When substitutional Mo on the Zn site in cubic ZnTe (1 in 16) is calculated with HSE06 (remark: doubtful), the theoretical widest gap in the density of states around EF is 1.492 eV. In experiments on undoped ZnTe (cubic, F-43m), the band gap is 2.26 eV (300 K).

When Rb2MnSe2 (space group Ibam) is calculated with r2SCAN (remark: not the ground state), the theoretical widest gap in the density of states around EF is 1.923 eV and the theoretical highest occupied to lowest unoccupied eigenvalue gap is 1.923 eV.

We ran HSE06 on P2WO8 (space group C2/m, no. 12) and found that its theoretical widest gap in the density of states around EF is 3.619 eV and its theoretical highest occupied to lowest unoccupied eigenvalue gap is 3.619 eV.

We ran PBEsol on a neutral Mg-on-U antisite defect in double perovskite Ba2MgUO6 (40-atom cell) and found that its theoretical widest gap in the density of states around EF is 1.832 eV and its theoretical highest occupied to lowest unoccupied eigenvalue gap is 0.000 eV.

When substitutional As on the Te site (site 1 of 2) in Zn3SSeTe (space group Pm, no. 6) (1 in 4) is calculated with r2SCAN+D3(BJ), the theoretical widest gap in the density of states around EF is 1.194 eV and the theoretical highest occupied to lowest unoccupied eigenvalue gap is 0.000 eV.

When HPb2PF10 (space group P-1, no. 2) is calculated with HSE06, the theoretical widest gap in the density of states around EF is 6.970 eV and the theoretical highest occupied to lowest unoccupied eigenvalue gap is 6.970 eV.

We ran r2SCAN0 on Al2SnWO8 (space group Cm, no. 8) and found that its theoretical widest gap in the density of states around EF is 4.468 eV and its theoretical highest occupied to lowest unoccupied eigenvalue gap is 4.468 eV.

When ilmenite-type CaSnO3 is calculated with RS-DDH, the theoretical widest gap in the density of states around EF is 5.843 eV and the theoretical highest occupied to lowest unoccupied eigenvalue gap is 5.843 eV. As measured, CaSnO3 (R-3) has a band gap of 4.4 eV (powder, optical absorption).